As measured, MgGeN2 (Pna21) has a band gap of 4.28 eV (film, optical transmittance). With WC, we obtain for the (100) surface of orthorhombic MgGeN2 (Pna21) (10.9 Å film) a calculated band gap of 1.44 eV.